Computed values

According to the study of a defect (r2SCAN+rVV10, against HSE06's band edges), interstitial N in HgCdTeS (R3m) has a ΔH$_{f}$ of the defect at E$_{F}$ = E$_{VBM}$ + E$_{g}$/2 in its most favorable growth limit of 3.87 eV and an interstitial E$_{f}$ at E$_{F}$ = E$_{g}$/2 (elemental chemical potential) of 2.84 eV. At the r2SCAN+rVV10 level, Ag$_{2}$MgGeTe$_{4}$ (I-4) shows a cell volume per atom of 31 Å3/atom. According to a hydrogen-like model (on r2SCAN's band mass), H$_{i}$ in HgCdSeS (R3m) (remark: a hydrogen-like estimate) has a donor ionisation energy (E$_{C}$ − E$_{D}$) of 0.00 eV and a deepest defect energy level (above the VBM or below the CBM, whichever is closer) of 0.00 eV. According to DFT-r2SCAN, LaIr$_{2}$In$_{7}$ (I4/mmm) has a formation energy from the elements of -0.4 eV atom⁻¹. At the DFT-r2SCAN level, PmAg$_{4}$Cd (F-43m) shows a D$_{calc}$ of 9.38 g/cm^3, an energy above the convex hull of competing phases of -13 meV/atom and a total DOS at the Fermi energy of 0.48 per eV per atom. According to DFT-r2SCAN, Ba$_{3}$Np$_{2}$O$_{7}$ (I4/mmm) (remark: the magnetic order is undecided) has a total magnetic moment per atom of 0.0 μ_B/atom. According to DD-r2SCANH with spin-orbit coupling, RbYTe$_{2}$ (P6$_{3}$/mmc) has a bandgap difference (lowest direct − fundamental, DD-r2SCANH) of 0.91 eV. At the DFT-r2SCAN level, a (100)-oriented CsGaTe$_{2}$ surface (C2/c) shows a non-dissociative CH$_{4}$ adsorption energy with the r2SCAN functional of -0.11 eV. At the DFT-r2SCAN level, a neutral N vacancy in SrWN3 (P1) shows a change in total supercell magnetisation on introducing a vacancy of 1 μB. According to DFT-r2SCAN, CrCu$_{63}$ (Fm-3m) (non-spin-polarized) has a formation energy from the elements of 0.0 eV atom⁻¹. According to DFT-PBEsol, a (221)-oriented Ti$_{6}$PtSb surface (Pm-3) has an electron work function of 3.6 eV. According to DFT-r2SCAN, MgTi$_{11}$B$_{24}$ (R-3m) has a total magnetic moment per atom of 0.0 μ_B/atom. According to DFT-r2SCAN, Ag2In2SiS6 (Cc) has an ε$_{elec}$ from r2SCAN of 5.85. According to r2SCAN+rVV10, InSe (Pnnm) has a total magnetic moment per atom of 0.0 μ_B/atom. At the DFT-r2SCAN level, NiCoAs$_{2}$S$_{2}$ (P2$_{1}$) shows a D$_{calc}$ of 6.16 g/cm^3, an energy above the convex hull of competing phases of 14 meV/atom, a cohesive energy E$_{c}$ of 3.92 eV atom⁻¹ and a total DOS at the Fermi energy of 0.21 per eV per atom. According to band alignment in G0W0 (on r2SCAN's bands), a (0001)-oriented β-GaS surface (P6$_{3}$/mmc) has a G0W0 ionization potential of 6.66 eV and an electron affinity χ at the G_0W_0 level of 3.91 eV. Measurements on GaS (P63/mmc) find an ionisation energy of 6.5 eV (ultraviolet photoemission in ultrahigh vacuum). According to r2SCAN+rVV10, Y$_{3}$PTe$_{3}$ (P2$_{1}$/m) has a bulk modulus B of 47 GPa. According to r2SCAN+rVV10, antiperovskite Sc$_{3}$InN has a D$_{calc}$ of 5.00 g/cm^3, a cohesive energy E$_{c}$ of 5.33 eV atom⁻¹ and a total DOS at the Fermi energy of 0.468 per eV per atom. According to r2SCAN+rVV10, a (101)-oriented Hg$_{2}$ZnSe$_{3}$ surface (Cc) has a surface energy σ of 0.4 J/m². At the DFT-r2SCAN level, Na$_{6}$MgAl$_{4}$Si$_{13}$O$_{36}$ (C2) shows a D$_{calc}$ of 3.33 g/cm^3, an energy above the convex hull of competing phases of 10 meV/atom and a cohesive energy E$_{c}$ of 6.06 eV atom⁻¹. According to DFT-r2SCAN, a (110)-oriented Mn$_{2}$Ni surface (Immm) (slab: large) has an adsorption energy E$_{ads}$ of O at the r2SCAN level of -0.90 eV. At the r2SCAN+rVV10 level, ScBC (Cmcm) shows a D$_{calc}$ of 3.50 g/cm^3, an energy above the convex hull of competing phases of 81 meV/atom, a cohesive energy E$_{c}$ of 6.72 eV atom⁻¹ and a total DOS at the Fermi energy of 0.17 per eV per atom. At the r2SCAN+rVV10 level, Ag$_{13}$Ga$_{2}$ (P-1) shows a total magnetic moment per atom of 0.0 μ_B/atom. At the DFT-r2SCAN level, the (101) surface of ZrTaSi (Pnma) shows an electron work function of 3.9 eV. At the DFT-r2SCAN level, ZrMn$_{6}$Sn$_{6}$ (P6/mmm) shows a D$_{calc}$ of 7.69 g/cm^3, an energy above the convex hull of competing phases of 7 meV/atom, a cohesive energy E$_{c}$ of 3.55 eV atom⁻¹ and a total DOS at the Fermi energy of 0.75 per eV per atom. At the DFT-r2SCAN level, DyScPtCu (Pmc21) shows a bulk modulus B of 100 GPa. At the DFT-r2SCAN level, ScZr$_{4}$N$_{5}$ (I4/m) shows a surface energy γ of the lowest-energy face in its most stable termination of 1.59 J/m² and an electron work function for the energetically most favorable surface orientation and termination of 2.01 eV. At the the study of adsorption in HSE06+D4 (starting from r2SCAN's structures) level, the (001) surface of Cu7Ag (Pmmm) shows a ΔE_H* (HSE06+D4) of -0.26 eV, a ΔE_S* (HSE06+D4) of -1.96 eV and a HSE06-D4 adsorption energy of H relative to that of S of 1.70 eV. At the DFT-r2SCAN level, a (10-10)-oriented Cu$_{18}$Sc$_{17}$InO$_{36}$ surface (P-3m1) shows an ionization potential (IP) of 4.9 eV. According to vdW-DF3-opt2, DySiO (R-3m) (remark: 4f moments left out) has a total magnetic moment per atom of 0.0 μ_B/atom. According to G₀W₀@r2SCAN (with r2SCAN's spin-orbit coupling added), Rb$_{3}$NaW$_{2}$O$_{8}$ (P-3m1) has a calculated minimum direct band gap (G0W0+SOC) of 7.73 eV and a calculated minimum direct gap minus fundamental gap from G0W0 with spin-orbit coupling of 0.01 eV. According to r2SCAN+rVV10, ordered Ta$_{0.5}$Nb$_{0.5}$C (R-3m) has a cell volume per atom of 11 Å3/atom.